Calculated properties

Formula & Space group & System & Method & Calculated energy band gap [eV] & lab value \\
\hline
monoclinic GaK$_{3}$Se$_{3}$ & P2$_{1}$/c & - & HSE06@PBE & 2.9 & - \\
cubic GeSnTe$_{2}$ & Fd-3m & - & HSE06 hybrid DFT & 0.3 & - \\
trigonal HgSeTe$_{2}$Zn$_{2}$ & P3m1 & ε$_{biax}$ = -1.2% in the (0001) plane & PBE+D3 & 0.0 & - \\
trigonal S$_{2}$Zr & P-3m1 & -2.25% (0001) biaxial strain, out-of-plane dimension fixed & PBE+D3(BJ) & 0.5 & unstrained S2Zr (1T octahedral layered, P-3m1): band gap 1.68 eV \\
GeSi2C2Sn & Imm2 & - & PBEsol+D3(BJ) & 0.0 & - \\
α-AgF2 & Pbca & - & PBE+D3(BJ) & 0.0 & band gap 2.2 eV (alpha-AgF2, ceramic, spectroscopic ellipsometry) \\
thortveitite-type In2Ge2O7 & C2/m & - & GW (G0W0@PBE) & 3.7 & band gap 4.43 eV \\
rhombohedral Al$_{2}$MgS$_{2}$Se$_{2}$ & R-3m & ε$_{biax}$ = -2.4% in the (0001) plane & DFT-LDA & 2.1 & - \\
triclinic MoSe$_{3}$TeW & P1 & +1% strain applied along the [001] axis & HSE06@PBE & 1.2 & - \\
monoclinic CeO$_{4}$Sn & C2/c & - & HSE03 & 3.3 & - \\
InGaAl2Sb4 & P-4m2 & - & HSE06@PBE & 0.9 & - \\
tetragonal CoFePt$_{2}$ & P4/mmm & - & optB88-vdW & 0.0 & - \\
CdSn3Mg2O6 & P4mm & - & HSE06@PBE & 1.9 & - \\
defect chalcopyrite Al$_{2}$Se$_{4}$Zn & - & - & HSE06@PBE & 3.0 & band gap 3.5 eV (single crystal, 298 K) \\
monoclinic HfO$_{8}$TiZr$_{2}$ & Pm & ε$_{biax}$ = +3% in the (001) plane & HSE03 & 4.5 & - \\
Cu3In2ScO6 & P-3m1 & on the lattice of Cu3In2AlO6 & HSEsol & 2.0 & - \\